vdW-DF-cx predicts that hexagonal erbium disilicide has a cell volume per atom of 18 Å3/atom.

As measured, GeS (Pnma) has a smallest direct gap of 1.6 eV (single crystal, room-temperature absorption). HSE06 hybrid DFT gives orthorhombic GeS (Pnma) a calculated smallest valence-to-conduction band separation at the same k-point of 1.73 eV.